Computed values

According to r²SCAN, RbAuAl2Te4 [I41/acd] has a volume per atom of 35.7 Å³/atom.

According to SCAN, V₁₃O₁₆ [Fmm2, no. 42] has a volume per atom of 9.9 Å³/atom.

According to HSE, Ti₃TeO₈ [P2/c, no. 13] has a volume per atom of 11.2 Å³/atom.

According to r²SCAN, MgI₂ (magnesium iodide) [P4₂/mnm, no. 136] has a volume per atom of 35.4 Å³/atom. In the lab, MgI2 (P-3m1) shows a volume of 34.18 Å³/atom (150 K, diffraction).

According to r²SCAN, VRe2B [Cmcm] has a volume per atom of 12.0 Å³/atom.

At the rev-vdW-DF2 level, MoP₂S₂ [P3m1, no. 156] shows a volume per atom of 19.1 Å³/atom.

According to HSE, W3Te4Se2 [C2/c] has a volume per atom of 26.2 Å³/atom.

According to r²SCAN, La₄CON₂ [R3̄m, no. 166] has a volume per atom of 19.1 Å³/atom.

According to r²SCAN, NbMoCH [P4/mmm, no. 123] has a volume per atom of 10.2 Å³/atom.

According to r²SCAN, LaMg2NbN4 [I-42m] has a volume per atom of 13.9 Å³/atom.

According to r²SCAN, In₅GaSn [Pbcm, no. 57] has a volume per atom of 25.6 Å³/atom.

At the r²SCAN+U level, NiRhTeO₆ [P4₂nm, no. 102] shows a volume per atom of 10.7 Å³/atom.

At the r²SCAN level, CaAlON [P3m1, no. 156] shows a volume per atom of 12.3 Å³/atom.

According to r²SCAN, PaTa₂B₃O₁₂ [C2/c, no. 15] has a volume per atom of 9.3 Å³/atom.

At the GGA-PBEsol level, Y₅Co₂Bi [I4/mcm, no. 140] shows a volume per atom of 23.9 Å³/atom.

According to r²SCAN+U, Ba3LaTi4O12 [Im-3m] has a volume per atom of 12.6 Å³/atom.

At the r²SCAN level, K₂ZrO₃ (potassium zirconate) [Cmc2₁, no. 36] shows a volume per atom of 17.9 Å³/atom. In experiments on K2ZrO3 (Pnma), the volume is 18.20 Å³/atom (diffraction).

According to r²SCAN, SrScO(BO₃) [Pnma, no. 62] has a volume per atom of 12.5 Å³/atom.

According to r²SCAN, Al₃Si₉O₃N₁₃ [P6₃/m, no. 176] has a volume per atom of 10.6 Å³/atom.

At the r²SCAN level, AlOF (aluminum oxyfluoride) [Cmmm, no. 65] shows a volume per atom of 9.3 Å³/atom.

According to r²SCAN, PbP [Pmma, no. 51] has a volume per atom of 28.5 Å³/atom.

At the r²SCAN level, Ta₄CN₃ [Pm3̄m, no. 221] shows a volume per atom of 10.7 Å³/atom.

At the r²SCAN level, Mg2Cu3Al8Ge2 [I4/mmm] shows a volume per atom of 16.8 Å³/atom.

According to r²SCAN+U, GaCrF₆ [Imma, no. 74] has a volume per atom of 16.2 Å³/atom.